{"formula": "rock-salt titanium nitride", "sg": "Fm-3m", "case": "+1.5% strain applied along the [111] axis", "xc": "DFT (LDA)", "remark": "without LO-TO splitting", "highest phonon wavenumber at q = 0 (without LO–TO splitting) [cm⁻¹]": 546}
{"formula": "HfS2", "sg": "P-3m1", "case": "on the lattice of HfSe2", "xc": "optB88-vdW", "remark": "without LO-TO splitting", "highest phonon wavenumber at q = 0 (without LO–TO splitting) [cm⁻¹]": 298, "observed": "unstrained HfS2 (P-3m1): highest zone-centre phonon 338 cm⁻¹ (Raman at room temperature)"}